First-principles data

When HfCrN2 (space group P-3m1) is calculated with r2SCAN, the electronic density of states near the Fermi level (within about 0.2 eV) is 0.260 states/eV per atom, the average electron speed at the Fermi level is 4.970 10⁵ m/s, the spin polarization near EF is 29.72 % and the largest atomic spin magnetic moment is 2.508 μ_B.
When L12 TiPt3 (space group Pm-3m) ((110) in-plane biaxial strain of +1%) is calculated with r2SCAN (remark: doubtful: the k-mesh, or the interpolation on it, may be too coarse), the electronic density of states near the Fermi level (within about 0.2 eV) is 0.326 states/eV per atom.
When GaN (space group P63/mmc) is calculated with LDA, the atomic volume is 14.6 A^3/atom. In the lab, GaN (P63mc) shows a volume of 11.52 Å³/atom (diffraction).
When PbVO3 (space group P4mm) ((001) in-plane biaxial strain of +2.25%) is calculated with r2SCAN, the lattice strain perpendicular to the (001) planes is -4.937 %.
When Fe3CoB4 (space group Imm2) (-0.5% uniaxial deformation along [100]) is calculated with PBE, the electronic density of states near the Fermi level (within about 0.2 eV) is 0.568 states/eV per atom, the spin polarization near EF is -54.47 %, the largest atomic spin magnetic moment is 1.596 μ_B, the E_strain is 0.230 meV per atom and the uniaxial stress (tension positive) is -1.612 GPa.
We ran PET-OMAD-S (machine-learned potential) on CdSn3S2Se2 (space group R-3m) (-0.5% biaxial strain in the (0001) plane) and found that its atomic volume is 23.8 A^3/atom.
When wurtzite CdTe (space group P63mc) is calculated with Stillinger-Weber (force field), the Hill-averaged shear modulus GH is 19.94 GPa, the VRH-averaged elastic modulus E is 51.76 GPa, the C11 is 70.58 GPa, the C12 is 30.35 GPa, the C13 is 26.95 GPa and the C33 is 73.99 GPa. As measured, CdTe (F-43m) has a shear modulus of 14.2 GPa. As measured, CdTe (phase not stated) has a Young's modulus of 35.9 GPa (polycrystal, 77 K, hot-pressed Irtran).
We ran PBE on Ba2ZrTiO6 (space group P4/mmm) and found that its atomic volume is 14.1 A^3/atom.
When β-GaS (space group P63/mmc) (-0.75% uniaxial strain along [1-100]) is calculated with PET-OMAD-S+D3(BJ) (machine-learned potential), the E_strain is 0.352 meV per atom and the uniaxial stress (tension positive) is -0.748 GPa.
When Nb4CrGe3 (space group I4/mcm) is calculated with PBE, the lattice parameter a is 10.15 Å and the lattice parameter c is 5.034 Å.
We ran LDA on SiGe (space group Cm) (-1.5% uniaxial deformation along [100]) and found that its atomic volume is 20.7 A^3/atom.
When zinc silicon nitride (ZnSiN2) (space group P2_1/c) (P = 5 GPa) is calculated with PBEsol, the ΔH relative to R3m is -196.9 meV per atom.
When TaNbN2 (space group Pmm2) is calculated with MACE-MPA-0 (machine-learned potential) (remark: without LO-TO splitting), the top zone-centre optical mode is 582 cm-1.
When CaHfNi2C2 (space group P-4m2) is calculated with PET-OMat-S (machine-learned potential), the bulk modulus B is 126 GPa.
When In5PAs4 (space group I-4) is calculated with GFN1-xTB (tight binding), the atomic volume is 27.8 A^3/atom.
We ran r2SCAN on LaTeCl (space group P4/nmm) (-2.4% uniaxial deformation along [110]) (remark: without LO-TO splitting) and found that its top zone-centre optical mode is 257 cm-1.
When Pb2HfNbO6 (space group P4/mmm) is calculated with LDA, the electronic density of states near the Fermi level (within about 0.2 eV) is 0.382 states/eV per atom.
We ran SevenNet-l3i5 (machine-learned potential) on Co4GeSi3 (space group P2_1) (+2.4% uniaxial deformation along [010]) and found that its E_strain is 3.677 meV per atom and its uniaxial stress (tension positive) is 4.120 GPa.
We ran PBEsol on Pd3Ni4 (space group R3m) (ferromagnetic (11-20) sheets with alternating magnetization) and found that its largest atomic spin magnetic moment is 0.502 μ_B and its total energy relative to the FM-initialised calculation is 65.38 meV per Ni atom.
We ran WC on FeCl2 (space group C2/m) (+1.5% uniaxial strain along [010]) (remark: not the ground state) and found that its largest atomic spin magnetic moment is 3.469 μ_B. In the lab, unstrained FeCl2 (hexagonal, R-3m) shows an ordered moment of 4.4 μB (for Fe, neutron diffraction).
We ran vdW-DF-cx on CaNTe3 (space group R-3) and found that its electronic density of states near the Fermi level (within about 0.2 eV) is 0.253 states/eV per atom.
When YPb3 (space group Pm-3m) is calculated with PBEsol, the average electron speed at the Fermi level is 6.123 10⁵ m/s, the Hill-averaged shear modulus GH is 13.02 GPa, the VRH-averaged elastic modulus E is 36.31 GPa, the C11 is 64.45 GPa, the C12 is 53.87 GPa and the C44 is 23.41 GPa.
We ran PW91 on ditantalum pentoxide (Ta2O5) (space group Cmmm) (+3% uniaxial deformation along [100], cell otherwise fixed) (remark: doubtful) and found that its electron effective mass m* is 0.41 m_e.
We ran PBE+D3(BJ) on TlBi (space group P4/mmm) and found that its atomic volume is 30.5 A^3/atom.
We ran HSE06@PBE on 4H-ZnS (space group P63mc) (+3.6% biaxial strain in the (0001) plane) and found that its computed energy gap is 2.80 eV. Experiment gives unstrained ZnS (4H, P63mc) a band gap of 3.85 eV.
When K6MnSe4 (space group P63mc) (spins alternating (0001) planes) is calculated with PBE, the computed energy gap is 1.41 eV.
When In2SbAs (space group P-4m2) is calculated with PET-OMat-S (machine-learned potential), the atomic volume is 33.0 A^3/atom.
When Zr3Ag4Ge2 (space group P-62m) is calculated with LDA (remark: without LO-TO splitting), the top zone-centre optical mode is 236 cm-1.
We ran PBE on LiRhPtBi (space group F-43m) (P = 6 GPa) and found that its atomic volume is 16.3 A^3/atom.
We ran PBE on TiHfCN (space group P4/mmm) ((001) in-plane biaxial strain of +1.5%) and found that its electronic density of states near the Fermi level (within about 0.2 eV) is 0.299 states/eV per atom, its average electron speed at the Fermi level is 6.586 10⁵ m/s, its E_strain is 9.256 meV per atom and its direction-averaged in-plane stress σip (positive for tension) is 8.751 GPa.
When Co4TiZrSi4 (space group C2/m) is calculated with PBE, the electronic density of states near the Fermi level (within about 0.2 eV) is 0.537 states/eV per atom.
When Hf2TiS6 (space group P-3m1) is calculated with rev-vdW-DF2, the computed minimum direct band gap is 0.397 eV.